{"formula": "SrZn2N2", "sg": "#164", "xc": "rVV10", "V/N [Å3/atom]": 14.0}
{"formula": "kotulskite (PdTe)", "sg": "#194", "case": "under biaxial strain of -0.75% in the (0001) plane", "xc": "DFT-LDA", "density of states within about 0.2 eV of the Fermi energy [states/eV per atom]": 0.483, "⟨v_F⟩ [10⁵ m/s]": 5.930, "energy difference ΔE with respect to the unstrained lattice [meV atom⁻¹]": 1.528, "mean in-plane stress (negative in compression) [GPa]": -1.441}
{"formula": "SbGa3P4", "sg": "#121", "xc": "PET-OMat-S (machine-learned potential)", "remark": "doubtful: the cell is unstable against strain in DFT", "elastic modulus C11 [GPa]": 70.75, "elastic modulus C12 [GPa]": 53.52, "elastic modulus C13 [GPa]": 50.00, "elastic modulus C33 [GPa]": 81.96, "elastic modulus C44 [GPa]": -33.76}
{"formula": "wurtzite SiGe", "sg": "P63mc", "case": "+2.4% biaxial strain in the (0001) plane", "xc": "HSE", "calculated minimum direct energy gap [eV]": 0.677}
{"formula": "cubic Laves phase LuAl2", "xc": "PBEsol+SOC", "V/N [Å3/atom]": 18.8}
{"formula": "GaBAsSb", "sg": "R3m", "case": "+2.4% biaxial strain in the (0001) plane", "xc": "MACE-MPA-0 (machine-learned potential)", "energy difference ΔE with respect to the unstrained lattice [meV atom⁻¹]": 10.67, "mean in-plane stress (negative in compression) [GPa]": 3.259}
{"formula": "CaCN2", "sg": "#166", "xc": "GGA-PBEsol", "V/N [Å3/atom]": 14.3, "measured": "volume = 14.54 Å³/atom (diffraction)"}
{"formula": "TaHfC2", "sg": "#166", "xc": "DFT-LDA", "ΔH_f [eV per atom]": -0.90}
{"formula": "GaAl3As4", "sg": "#215", "xc": "HSE", "calculated minimum direct energy gap [eV]": 2.066, "measured": "Ga0.25Al0.75As (alloy, F-43m): smallest direct gap = 2.42 eV (300 K, Schottky barrier photoresponse)"}
{"formula": "ScGaAlN3", "sg": "P3m1", "case": "on the lattice of ScInAlN3", "xc": "DFT-LDA", "Hill-averaged shear modulus G_H [GPa]": 101.3, "isotropic Young's modulus in the Voigt–Reuss–Hill (VRH) scheme [GPa]": 251.7, "elastic modulus C11 [GPa]": 373.2, "elastic modulus C12 [GPa]": 84.41, "elastic modulus C13 [GPa]": 32.44}
{"formula": "Fe3Ag", "sg": "#221", "xc": "MACE-MPA-0 (machine-learned potential)", "polycrystalline transverse sound velocity [km s⁻¹]": 2.429, "Debye temperature (elastic) [K]": 341.8}
{"formula": "In2AlAsSb2", "sg": "#119", "xc": "GGA-PBEsol", "lowest Γ-point phonon frequency excluding acoustic modes (imaginary reported as negative) [cm-1]": 45.26}
{"formula": "NaNO2", "sg": "Imm2", "case": "+1% biaxial strain in the (010) plane", "xc": "GGA-PBEsol", "electron band mass [mₑ]": 2.82}
{"formula": "half-Heusler NbFeBi", "xc": "DFT-LDA", "bulk modulus B [GPa]": 173}
{"formula": "fcc Ir", "sg": "Fm-3m", "case": "-1.5% biaxial strain in the (001) plane", "xc": "GGA-PBEsol", "in-plane ρλ product [10⁻¹⁶ Ω m²]": 3.714, "ρλ figure of merit for c-axis transport [10⁻¹⁶ Ω m²]": 3.424, "energy difference ΔE with respect to the unstrained lattice [meV atom⁻¹]": 14.12, "mean in-plane stress (negative in compression) [GPa]": -11.16}
{"formula": "NiAgCu2", "sg": "#139", "xc": "r²SCAN", "remark": "doubtful", "density of states within about 0.2 eV of the Fermi energy [states/eV per atom]": 0.414}
{"formula": "AgCu2Sb", "sg": "#187", "case": "lattice fixed to that of InCu2Sb", "xc": "GGA-PBEsol", "density of states within about 0.2 eV of the Fermi energy [states/eV per atom]": 0.482, "⟨v_F⟩ [10⁵ m/s]": 8.177, "Drude plasma energy ħω_p averaged over directions [eV]": 7.312, "intraband plasma energy for polarisation parallel to the basal plane [eV]": 7.275, "ω_p ∥ c [eV]": 7.384, "direction-averaged resistivity scaling figure of merit (ρ_0λ) [10⁻¹⁶ Ω m²]": 8.272}
{"formula": "B3 ZnO", "case": "under 12 GPa pressure", "xc": "HSE06@PBE", "calculated band gap [eV]": 2.63, "measured": "ZnO (zinc blende, F-43m) at ambient pressure: band gap = 3.27 eV"}
{"formula": "HfMoCN", "sg": "P3m1", "xc": "r²SCAN", "ΔH_f [eV per atom]": -0.70}
{"formula": "cristobalite-type BAsO4", "case": "under 3 GPa pressure", "xc": "GGA-PBEsol", "Hill-averaged shear modulus G_H [GPa]": 41.64, "isotropic Young's modulus in the Voigt–Reuss–Hill (VRH) scheme [GPa]": 102.2, "elastic modulus C11 [GPa]": 122.0, "elastic modulus C12 [GPa]": -3.38, "elastic modulus C13 [GPa]": 58.26}
{"formula": "Zr2NbCN2", "sg": "#107", "xc": "SevenNet-l3i5 (machine-learned potential)", "lowest Γ-point phonon frequency excluding acoustic modes (imaginary reported as negative) [cm-1]": 119.5}
{"formula": "Cu2Al3", "sg": "#164", "case": "under biaxial strain of -2% in the (0001) plane", "xc": "GGA-PBEsol", "ρλ figure of merit for c-axis transport [10⁻¹⁶ Ω m²]": 14.52, "energy difference ΔE with respect to the unstrained lattice [meV atom⁻¹]": 10.32, "mean in-plane stress (negative in compression) [GPa]": -5.898}
{"formula": "zinc-blende BeSe", "sg": "F-43m", "case": "at 12 GPa", "xc": "GGA-PBE", "calculated minimum direct energy gap [eV]": 5.290, "measured": "BeSe (zincblende, F-43m) at ambient pressure: smallest direct gap = 5.5 eV (direct gap at zone centre)"}
{"formula": "cubic BAs", "case": "under 5 GPa pressure", "xc": "GGA-PBEsol", "V/N [Å3/atom]": 13.1, "measured": "BAs (F-43m) at ambient pressure: volume = 13.63 Å³/atom (diffraction)"}
{"formula": "NaNCO", "sg": "R3m", "case": "-1% biaxial strain in the (0001) plane", "xc": "GGA-PBEsol", "V/N [Å3/atom]": 14.1, "measured": "unstrained NaNCO (R3m): volume = 13.93 Å³/atom (diffraction)"}
{"formula": "Zn2SeTe", "sg": "#160", "xc": "PET-OMAD-S (machine-learned potential)", "V/N [Å3/atom]": 25.2}
{"formula": "InAl2P2As", "sg": "#119", "xc": "HSE06@PBE", "calculated minimum direct energy gap [eV]": 2.496}
{"formula": "TiSiC2", "sg": "#115", "case": "under biaxial strain of -0.8% in the (110) plane", "xc": "GGA-PBEsol", "calculated band gap [eV]": 0.41}
{"formula": "ScAlN2", "sg": "#156", "case": "under biaxial strain of -1.5% in the (0001) plane", "xc": "HSE", "calculated minimum direct energy gap [eV]": 4.459}
{"formula": "rock-salt ZrN", "sg": "Fm-3m", "xc": "GGA-PBEsol", "bulk modulus B [GPa]": 270, "measured": "bulk modulus = 248 GPa"}
{"formula": "rock-salt LaTe", "sg": "#225", "xc": "DFT-LDA", "V/N [Å3/atom]": 31.9, "measured": "volume = 32.91 Å³/atom (diffraction)"}
{"formula": "SrCdSi", "sg": "P-6m2", "xc": "GGA-PBEsol", "remark": "without LO-TO splitting", "top zone-centre optical mode [cm-1]": 279}